Simulation summary

Q: What does PET-OMAD-S (machine-learned potential) give for As1 In4 P1 Sb2 (#42)?
A: The volume is 30.5 Å³ per atom.

Task: estimate the DFT (r2SCAN) result for Co1 Sc1 Si2 Ta1 (#12).
Answer: volume 14.7 Å³ per atom

Task: estimate the DFT-PBEsol result for Cd2Zn3S3Se2 (R3m).
Answer: volume 22.7 Å³ per atom

Task: estimate the HSE06+D3 result for Ge2 H4 O2 S1 Se1 (#7) (under an applied pressure of 4 GPa).
Answer: volume 12.6 Å³ per atom

Task: estimate the r²SCAN+D3(BJ) result for Pt3 Se7 Ta1 Te1 (#6).
Answer: volume 22.7 Å³ per atom

Task: estimate the rev-vdW-DF2 result for Mo3Ti2Se7Te3 (P3m1).
Answer: volume 22.2 Å³ per atom

Task: estimate the PET-OMat-S (machine-learned potential) result for Rb (I4/mmm).
Answer: volume 90.3 Å³ per atom
When Rb (Im-3m) is measured, the volume is 87.10 Å³/atom (5 K, diffraction).

Task: estimate the DFT-PBEsol result for cubic BaPbO3 (Pm-3m).
Answer: volume 15.7 Å³ per atom
Experiment gives BaPbO3 (C2/m) a volume of 15.47 Å³/atom (diffraction).